DFT results

Formula, Space group, Case, Theory, Result, observed
Sr3FeWO7, I4mm, -, PBE, unit-cell parameter a 3.920 Å; lattice parameter c 21.54 Å; density ρ 6.166 g cm⁻³; mean NN distance 2.103 Å; d_min(O–first shell) 1.874 Å; longest O bond length in the first coordination shell 2.050 Å, -
cubic Cs₃Sb, -, -, PBE, unit-cell parameter a 9.329 Å; density ρ 4.258 g cm⁻³; mean NN distance 4.039 Å; d_min(Cs–first shell) 4.039 Å; longest Cs bond length in the first coordination shell 4.039 Å, "a = 9.15 Å, density 4.4 g/cm³ (cubic)"
ScIn₂GaO₆, "R3, rhombohedral", biaxially strained by -1.5% in the (0001) plane, PBE, unit-cell parameter a 5.310 Å; lattice parameter c 14.57 Å; density ρ 6.163 g cm⁻³; mean NN distance 2.033 Å; d_min(O–first shell) 1.970 Å; longest O bond length in the first coordination shell 2.292 Å, -
ordered W₀.₅Mo₀.₅N, "P3̄m1, trigonal", biaxially strained by +2% in the (0001) plane, PBEsol, unit-cell parameter a 2.888 Å; lattice parameter c 5.627 Å; density ρ 12.57 g cm⁻³; mean NN distance 2.178 Å; d_min(Mo–first shell) 2.188 Å; longest Mo bond length in the first coordination shell 2.188 Å, -
Mg4CdZnO6, P-3m1, -1% uniaxial strain along [11-20], PBEsol, unit-cell parameter a 3.038 Å; lattice parameter c 15.05 Å; density ρ 5.154 g cm⁻³; mean NN distance 2.123 Å; d_min(O–first shell) 2.090 Å; longest O bond length in the first coordination shell 2.327 Å, -
AgCu₂Al, "R3m, rhombohedral", P = 3 GPa, r2SCAN, unit-cell parameter a 4.221 Å; lattice parameter c 20.79 Å; density ρ 8.137 g cm⁻³; mean NN distance 2.519 Å; d_min(Cu–first shell) 2.417 Å; longest Cu bond length in the first coordination shell 3.102 Å, -
wurtzite AlN, -, "ε_[11̄00] = +1%, uniaxial", PBEsol, unit-cell parameter a 3.135 Å; lattice parameter c 4.973 Å; density ρ 3.238 g cm⁻³; mean NN distance 1.894 Å; d_min(Al–first shell) 1.894 Å; longest Al bond length in the first coordination shell 1.905 Å, "unstrained AlN (hexagonal, P63mc): density 3.255 g/cm³ (298 K); unstrained AlN (wurtzite, P63mc): a = 3.112, c = 4.981 Å"
Sc2Ni2SnTe, R3m, at 9 GPa, PBEsol, unit-cell parameter a 4.181 Å; lattice parameter c 20.46 Å; density ρ 7.294 g cm⁻³; mean NN distance 2.529 Å; d_min(Ni–first shell) 2.498 Å; longest Ni bond length in the first coordination shell 2.599 Å, -
CaH2, Fm-3m, -, PBEsol, unit-cell parameter a 5.367 Å; density ρ 1.808 g cm⁻³; mean NN distance 2.324 Å; d_min(H–first shell) 2.324 Å; longest H bond length in the first coordination shell 2.324 Å, "CaH2 (distorted PbCl2 type, Pnma): density 1.9 g/cm³"
HfZrTiSiO₈, "I4̄m2, tetragonal", -, PBE, unit-cell parameter a 6.744 Å; lattice parameter c 6.214 Å; density ρ 5.566 g cm⁻³; mean NN distance 1.794 Å; d_min(Ti–first shell) 1.801 Å; longest Ti bond length in the first coordination shell 1.801 Å, -
ZrAgSi2, P4/nmm, -, PBEsol, unit-cell parameter a 3.773 Å; lattice parameter c 9.298 Å; density ρ 6.406 g cm⁻³; mean NN distance 2.688 Å, -
BiSbTe, "P3m1, trigonal", -, PBEsol, unit-cell parameter a 4.374 Å; lattice parameter c 17.51 Å; density ρ 7.871 g cm⁻³; mean NN distance 3.029 Å; d_min(Sb–first shell) 2.985 Å; longest Sb bond length in the first coordination shell 3.161 Å, -